## MoCo2Au2 in P-3m1, No. 164
DFT (PBEsol) results
net magnetic moment: 0.35 μB/atom

## Mg4S2SeTe in P4mm
DFT (LDA) results
remark: doubtful: it includes the strain energy of another functional's geometry
formation energy: -1.26 eV/atom

## CaYCuSi in F-43m, No. 216
hybrid DFT (HSE06) results
bulk modulus: 62 GPa

## RhIr in P-3m1, No. 164
rSCAN results
density of states within about 0.2 eV of the Fermi level: 1.403 states/eV per atom
mean Fermi velocity: 4.397 10⁵ m/s

## SrRhSn in P4/nmm, No. 129
MS0 results
density of states within about 0.4 eV of the Fermi level: 0.714 states/eV per atom

## CaGe2Si2 in P63/mmc, No. 194
hybrid DFT (HSE06) results
remark: doubtful
density of states within about 0.2 eV of the Fermi level: 0.245 states/eV per atom

## Sb2Se2Te in R3m, No. 160, -2.4% uniaxial strain along [1-100]
r2SCAN+D3(BJ) results
lattice constant a: 4.047 Å
lattice constant c: 29.79 Å
density: 6.145 g/cm³
mean distance to the nearest neighbour: 2.881 Å
shortest distance from Te to its first shell of neighbours: 2.943 Å
longest distance from Te to its first shell of neighbours: 2.952 Å
experimental value: unstrained Sb2Se2Te (R3m): a = 4.112, c = 29.495 Å (diffraction)

## InFeB2O6 in R-3, +2% uniaxial strain along [11-20]
TASK results
remark: not the ground state
net magnetic moment: 0.50 μB/atom